Computed values

DFT-PBEsol run on YFe3 [#166], ε_biax = +2% in the (0001) plane, all other strains zero finished: magnetic moment per atom = 1.29 μ_B/atom [experiment: YFe3 (R-3m): net moment = 1.33 μB/atom (at 2 K, by SQUID magnetometry, on a polycrystal)]
DFT-PBEsol run on Ni4FeRu3 [#166] finished: magnetic moment per atom = 0.57 μ_B/atom
DFT-r2SCAN run on PtNi3 [#12] finished: magnetic moment per atom = 0.71 μ_B/atom [experiment: Ni0.75Pt0.25 (alloy): saturation moment per atom = 0.44 μB]
DFT-PBE run on NiCu [#187] (remark: doubtful) finished: magnetic moment per atom = 0.09 μ_B/atom
DFT-PBE run on ScFe3Mn3Sn6 [#183], +1.5% (0001) biaxial strain finished: magnetic moment per atom = 1.09 μ_B/atom
revTPSS run on Li2MnV3O8 [#160], uniaxially strained by -1.5% along [0001], zero transverse strain finished: magnetic moment per atom = 0.57 μ_B/atom
WC run on RuCo3 [#187] finished: magnetic moment per atom = 1.14 μ_B/atom
DFT (LDA) run on ordered CsCuCl1.5Br1.5 [#8], -0.8% [010] uniaxial strain finished: magnetic moment per atom = 0.00 μ_B/atom
DFT-r2SCAN run on Mn3SnO8 [#186] finished: magnetic moment per atom = 0.75 μ_B/atom
PBE+U run on Eu2Zr2Si3Sb5 [P-4m2] finished: magnetic moment per atom = 1.21 μ_B/atom
DFT-r2SCAN run on cubic perovskite RbMnF3, +2% [110] uniaxial strain finished: magnetic moment per atom = 0.00 μ_B/atom
r²SCAN+rVV10 run on H4MnO2Br2 [#12], +3% [010] uniaxial strain (remark: not the ground state) finished: magnetic moment per atom = 0.56 μ_B/atom